At the Hartree-Fock level, trigonal MgHgZnSe3 (P3m1, trigonal) (-3% equibiaxial strain in (11-20)) shows a strain-induced change in total energy of 15.29 meV per atom and a mean in-plane stress σ∥ (positive = tensile) of -2.910 GPa.
At the HSE level, KRbS (P42/mmc) shows an E_form of -1.09 eV per atom.
At the r²SCAN level, tetragonal Hf3Ru2Ni (P4/mmm, tetragonal) shows a lattice constant a of 3.211 angstrom, a unit cell dimension c of 9.613 angstrom, a theoretical density of 13.34 g/cm³ and a mean nearest-neighbor separation of 2.772 angstrom.
According to PET-OMat-S (machine-learned potential), orthorhombic Y2Ir2Cd (Immm, orthorhombic) has an E_form of -0.71 eV per atom.
At the GGA-PBEsol level, tetragonal CrCu2Pd (P4/mmm, tetragonal) shows a lowest zone-center optical phonon frequency (negative if imaginary) of 148.6 1/cm.
At the SCAN level, LiZn2ScSe4 (I-42m) (remark: doubtful: it includes the strain energy of another functional's geometry) shows an E_form of -1.18 eV per atom.
According to HSE, rhombohedral BaCaCuAl (R3m, rhombohedral) (lattice fixed to that of BaCaCuGa) has a mean density of states in a window of roughly ±0.2 eV centred on EF of 0.661 states/eV per atom and a Fermi-surface average of vF of 3.843 10⁵ m/s.
According to GGA-PBEsol, tetragonal ordered Si0.25Ge0.75O2 (P-4, tetragonal) (+2.4% equibiaxial strain in (001)) (remark: without LO-TO splitting) has a highest phonon wavenumber at q = 0 (without LO–TO splitting) of 1004 1/cm.
According to r²SCAN, monoclinic Ag2ZnSnS3Te (Cm, monoclinic) has a lowest zone-center optical phonon frequency (negative if imaginary) of 40.96 1/cm.
According to LDA, tetragonal WRu2Ni (I4/mmm, tetragonal) has an E_form of 0.02 eV per atom.
At the HSE03 level, tetragonal Sc3Pd2Au (P4/mmm, tetragonal) (remark: without LO-TO splitting) shows a highest phonon wavenumber at q = 0 (without LO–TO splitting) of 260 1/cm.
In the lab, unstrained Au3Cu (Pm-3m) shows a volume of 15.58 Å³/atom (diffraction). According to r2SCAN+D3(BJ), L12 Au3Cu (-3% axial strain in the [111] direction) has a V/N of 16.0 Å^3/atom.
At the GGA-PBEsol level, SrInAlTe2Se2 (Pnc2) shows a bulk modulus B0 of 27 GPa.
According to PET-MAD-S 1.6+D3(BJ) (machine-learned potential), rhombohedral Na3LuF6 (R3, rhombohedral) has a lowest zone-center optical phonon frequency (negative if imaginary) of 138.1 1/cm.
According to r²SCAN, monoclinic BaSrBi2O2Te3 (Cm, monoclinic) has a V/N of 29.9 Å^3/atom.
At the HSE level, tetragonal Au3InSb2 (I4/mmm, tetragonal) (+1.8% shear, axes [100] and [001]) shows a mean density of states in a window of roughly ±0.2 eV centred on EF of 0.313 states/eV per atom.
According to PET-OMat-S (machine-learned potential), monoclinic Hf2ZrIr6Pt3 (C2/m, monoclinic) has a V/N of 15.8 Å^3/atom.
At the GGA-PBEsol level, Hf2PdN (R-3m) shows a mean density of states in a window of roughly ±0.2 eV centred on EF of 0.556 states/eV per atom, a Fermi-surface average of vF of 3.949 10⁵ m/s, a polycrystalline shear modulus in the Voigt-Reuss-Hill approximation of 73.77 GPa, an E_VRH of 196.1 GPa, an elastic constant C11 of 315.6 GPa and an elastic constant C12 of 117.4 GPa.
According to GGA-PBEsol, orthorhombic PbGe3Sn2S2Se4 (Amm2, orthorhombic) has an electron effective mass of 0.25 mₑ.
At the r²SCAN level, monoclinic La3YSb2Se2 (Pm, monoclinic) shows a mean density of states in a window of roughly ±0.4 eV centred on EF of 0.432 states/eV per atom, a largest normal-mode wavenumber at the simulation cell's Brillouin-zone center of 166.4 1/cm and a ΔE_mix vs. R-3m La2SbSe and R-3m Y2SbSe of 9.893 meV per atom.
According to LAK, NiAu7 (Fm-3m) has a mean density of states in a window of roughly ±0.2 eV centred on EF of 0.339 states/eV per atom.
According to GGA-PBEsol, RhSbO4 (Cmmm) (remark: doubtful) has an isotropically averaged Drude plasma energy of 1.942 eV.
According to r²SCAN, rhombohedral Hf2ZnGa3 (R-3m, rhombohedral) has a V/N of 16.4 Å^3/atom.
As measured, unstrained SiC (α, P63mc) has a band gap of 3.0 eV (300 K). According to HSE, 27R-SiC (R3m) (+1.6% biaxial strain in the (0001) plane, other dimensions held) has a theoretical band-gap energy of 2.84 eV.